DFT results

Cu2PbO2 [I41/amd, #141]; PBE; calculated bandgap energy: 0.71 eV; vs expt.: Cu2PbO2 (C2/c): band gap 1.7 eV (powder, optical measurement)
Li2TaVO6 [R-3]; r2SCANh; calculated bandgap energy: 2.38 eV
Al3B5N8 [Pm, #6], external pressure of 1 GPa; HSE06@PBE; calculated bandgap energy: 2.76 eV
Al2Cu3Pd3 [R-3m, #166], external pressure of 4 GPa; r²SCAN; calculated bandgap energy: 0.00 eV
InAu4As [F-43m, #216]; rSCAN; calculated bandgap energy: 0.00 eV
MoW3O12 [P4/mmm, #123], ε_biax = +2% in the (110) plane, all other strains zero; HSE06@PBE; calculated bandgap energy: 1.76 eV
W4Se3Te5 [Pm, #6], +0.5% (001) biaxial strain; r2SCAN+D3(BJ); calculated bandgap energy: 0.00 eV
cubic perovskite SnPbO3; r2SCAN0; calculated bandgap energy: 4.42 eV; vs expt.: SnPbO3 (Fd-3m): band gap 2.8 eV (powder, UV-vis diffuse reflectance)
Zn5MgSe3Te3 [P3m1, #156]; HSEsol; calculated bandgap energy: 1.54 eV
CoRh [R-3m, #166]; revPBE; calculated bandgap energy: 0.00 eV
Zn5HgTe6 [Cm, #8]; WC; calculated bandgap energy: 0.72 eV
wurtzite AlSb [P63mc], +1% biaxial strain in the (11-20) plane; HSE06@PBE; calculated bandgap energy: 1.54 eV; vs expt.: unstrained AlSb (F-43m): band gap 1.6 eV
SnTi2ZrS8, sheet; GFN1-xTB (tight binding); calculated bandgap energy: 0.51 eV
GaInPAs [P3m1, #156]; LDA; calculated bandgap energy: 0.23 eV
Na3NbS4 [I-43m]; revTPSS; calculated bandgap energy: 1.91 eV
CsAgF2 [P4/mmm]; PBEsol; calculated bandgap energy: 1.31 eV